According to r2SCAN+rVV10, RuWO₆ in P2, monoclinic has a maximum magnetic moment on an individual atom of 1.01 μ_B and a magnetisation μ_0M of 0.00 T.
According to r2SCAN+U, NiMoO₃ in C2, monoclinic has a maximum magnetic moment on an individual atom of 1.66 μ_B, a magnetisation μ_0M of 0.00 T and an energetic preference for ferromagnetism over the lowest-lying alternative ordering of -38 meV per magnetic atom.
At the HSE level, BaMn₂N₂ in I4/mmm, tetragonal shows a maximum magnetic moment on an individual atom of 3.69 μ_B and a magnetisation μ_0M of 0.00 T.
At the r2SCAN+rVV10 level, NiNb₆S₈ in P3̄, trigonal (remark: the magnetic order is undecided) shows a maximum magnetic moment on an individual atom of 1.30 μ_B, a magnetisation μ_0M of 0.00 T, an unsigned degree of spin polarisation at E_F of 0.00 % and an energetic preference for ferromagnetism over the lowest-lying alternative ordering of -1 meV per magnetic atom.
According to r2SCAN+U, Ru₂VO₄F₂ in Pnnm, orthorhombic (remark: the magnetic order is undecided) has a maximum magnetic moment on an individual atom of 1.55 μ_B, a magnetisation μ_0M of 0.00 T, an unsigned degree of spin polarisation at E_F of 0.00 % and an energetic preference for ferromagnetism over the lowest-lying alternative ordering of 0.0 meV per magnetic atom.
At the r²SCAN level, Fe₂RhAl₃ in C2/m, monoclinic shows a maximum magnetic moment on an individual atom of 2.27 μ_B, a magnetisation μ_0M of 0.00 T, an unsigned degree of spin polarisation at E_F of 0.00 % and an energetic preference for ferromagnetism over the lowest-lying alternative ordering of -152 meV per magnetic atom.
At the r²SCAN level, BaRu₂O₅ in P3m1, trigonal (remark: the magnetic order is undecided) shows a maximum magnetic moment on an individual atom of 1.28 μ_B, a magnetisation μ_0M of 0.06 T and an unsigned degree of spin polarisation at E_F of 65 %.
According to r2SCAN+rVV10, ScCr₂As₂ in P3̄m1, trigonal (remark: the magnetic order is undecided) has a maximum magnetic moment on an individual atom of 2.94 μ_B, a magnetisation μ_0M of 0.00 T and an unsigned degree of spin polarisation at E_F of 22 %.
At the r2SCAN+U+rVV10 level, CrF₃ in P6₃22, hexagonal shows a maximum magnetic moment on an individual atom of 2.39 μ_B, a magnetisation μ_0M of 0.00 T and an energetic preference for ferromagnetism over the lowest-lying alternative ordering of -12.7 meV per magnetic atom. In experiments on CrF3 (R-3c), the ordered moment is 3 μB (for Cr, 4.2 K).
At the r²SCAN level, Ca₃Ge₃V₂O₁₂ in Ia3̄d, cubic (remark: the magnetic order is undecided) shows a maximum magnetic moment on an individual atom of 1.54 μ_B and a magnetisation μ_0M of 0.05 T.
At the r²SCAN level, Mn₃Al₅ in I4̄2d, tetragonal shows a maximum magnetic moment on an individual atom of 3.38 μ_B, a magnetisation μ_0M of 0.00 T, an unsigned degree of spin polarisation at E_F of 0.00 % and an energetic preference for ferromagnetism over the lowest-lying alternative ordering of -21 meV per magnetic atom.
At the r²SCAN level, Ni7Fe10O24 in C2/m shows a maximum magnetic moment on an individual atom of 3.69 μ_B and an energetic preference for ferromagnetism over the lowest-lying alternative ordering of -261 meV per magnetic atom.
At the r2SCAN+U level, FePdF₄ in Cmmm, orthorhombic shows a maximum magnetic moment on an individual atom of 3.42 μ_B, a magnetisation μ_0M of 0.30 T and an energetic preference for ferromagnetism over the lowest-lying alternative ordering of -41 meV per magnetic atom.
According to r²SCAN, SrCr₂As₂ in P3̄m1, trigonal has a maximum magnetic moment on an individual atom of 3.52 μ_B, a magnetisation μ_0M of 0.00 T, an unsigned degree of spin polarisation at E_F of 0.00 % and an energetic preference for ferromagnetism over the lowest-lying alternative ordering of -5.1 meV per magnetic atom. Experimentally, SrCr2As2 (I4/mmm) has an ordered moment of 1.9 μB (for Cr, give or take 0.1, at 12 K, by neutron diffraction, on a polycrystal).
According to r²SCAN, TiFeAl in Cmcm, orthorhombic has a maximum magnetic moment on an individual atom of 2.30 μ_B, a magnetisation μ_0M of 0.30 T and an unsigned degree of spin polarisation at E_F of 2 %.
According to r²SCAN, Ca₂CrOsO₆ in P2₁/c, monoclinic has a maximum magnetic moment on an individual atom of 2.24 μ_B, a magnetisation μ_0M of 0.00 T and an energetic preference for ferromagnetism over the lowest-lying alternative ordering of -173 meV per magnetic atom.
At the r2SCAN+rVV10 level, CoC in P-3m1 (remark: the magnetic order is undecided) shows a maximum magnetic moment on an individual atom of 1.96 μ_B, a magnetisation μ_0M of 1.11 T, an unsigned degree of spin polarisation at E_F of 58 % and an energetic preference for ferromagnetism over the lowest-lying alternative ordering of 0.0 meV per magnetic atom.
According to r2SCAN+rVV10, Ni₂HfZrS₆ in P3m1, trigonal has a maximum magnetic moment on an individual atom of 1.25 μ_B, a magnetisation μ_0M of 0.02 T and an unsigned degree of spin polarisation at E_F of 16 %.
According to r2SCAN+rVV10, Zr3NbSe8 in R-3m has a maximum magnetic moment on an individual atom of 0.44 μ_B, a magnetisation μ_0M of 0.00 T, an unsigned degree of spin polarisation at E_F of 0.00 % and an energetic preference for ferromagnetism over the lowest-lying alternative ordering of -6 meV per magnetic atom.
At the r2SCAN+U level, Sr₂BiFeO₆ in P2₁/c, monoclinic shows a maximum magnetic moment on an individual atom of 3.95 μ_B, a magnetisation μ_0M of 0.00 T and an energetic preference for ferromagnetism over the lowest-lying alternative ordering of -80 meV per magnetic atom.
According to r²SCAN, NiZrWN4 in Cmcm has a maximum magnetic moment on an individual atom of 1.40 μ_B, a magnetisation μ_0M of 0.00 T and an energetic preference for ferromagnetism over the lowest-lying alternative ordering of -60 meV per magnetic atom.
At the r2SCAN+U level, NiInO₃ in P2₁/c, monoclinic shows a maximum magnetic moment on an individual atom of 1.54 μ_B, a magnetisation μ_0M of 0.23 T and an energetic preference for ferromagnetism over the lowest-lying alternative ordering of 15 meV per magnetic atom.
According to r²SCAN, SrScO in Cmcm, orthorhombic has a maximum magnetic moment on an individual atom of 0.07 μ_B, a magnetisation μ_0M of 0.00 T and an unsigned degree of spin polarisation at E_F of 0.00 %.
According to r²SCAN, Ag₅H₂F₁₂ in P2₁/c, monoclinic has a maximum magnetic moment on an individual atom of 0.49 μ_B, a magnetisation μ_0M of 0.00 T and an energetic preference for ferromagnetism over the lowest-lying alternative ordering of -54 meV per magnetic atom.